| formula | symmetry | system | measured | theory | remark | result |
|---|---|---|---|---|---|---|
| Mg2GeSiO6 | Cc | +1.2% uniaxial strain along [010] | - | GGA-PBE | - | atomic volume 12 Å³ per atom |
| Bi3InSeSTe4 | - | 2D sheet | - | GGA-PBEsol | doubtful | E_vac − E_CBM 4.5 eV |
| rhombohedral GeSb2Te4 | R3m | [1-100] axis strained uniaxially by +3% | unstrained GeSb2Te4 (stable, layered, R-3m): density 6.467 g/cm³ (calculated from lattice parameters) | rev-vdW-DF2 | - | lattice parameter a 4.368 Å; lattice parameter c 40.74 Å; volumetric mass density 6.230 g/cc; avg. NN distance rNN 2.994 Å; minimum distance from Te to its nearest neighbors 2.852 Å; maximum first-shell bond length around tellurium 3.266 Å |
| monoclinic Na2IrO3 | C2/m | - | ordered moment 0.22 μB (single crystal, for Ir, single-crystal neutron diffraction) | HSEsol | - | maximum local spin moment 0.598 μB |
| trigonal FePd2 | P-3m1 | - | - | rVV10 | - | atomic volume 15 Å³ per atom |
| tetragonal TiNbN2 | P4/mmm | [110] axis strained uniaxially by +1% | - | GGA-PBE | - | atomic volume 10 Å³ per atom |
| MoSe2 | - | 2D sheet | - | WC | - | calculated Eg (direct) 1.457 eV |
| monoclinic ZrMoSi4 | P2 | - | - | r²SCAN | - | density of electronic states g(E) within roughly 0.4 eV on either side of the Fermi level 0.265 states/eV per atom |
| hexagonal ordered Hg0.5Cd0.5Se | P63mc | - | - | SevenNet-l3i5+D3(BJ) (machine-learned potential) | - | polycrystalline shear modulus in the Voigt-Reuss-Hill approximation 11.06 GPa; E_VRH 30.82 GPa; C11 64.35 GPa; C12 43.89 GPa; C13 36.51 GPa; C33 72.49 GPa |
| RuPO3 | - | 2D sheet | - | r²SCAN | doubtful | E_vac − E_CBM 4.9 eV |
| orthorhombic Ta2VSi6 | C222 | - | - | GGA-PBE | - | ΔHf -0.4 eV per atom |
| HfW2N3 | P-3m1 | - | - | MACE-MPA-0 (machine-learned potential) | doubtful: it relaxed to a cell whose proportions differ from the given one's by over 8% | C44 46.82 GPa; ν (Hill average) 0.427; polycrystalline longitudinal elastic wave velocity vl 4.191 km s⁻¹; polycrystalline shear wave velocity 1.496 km s⁻¹; Debye temperature derived from elastic moduli 227.8 K |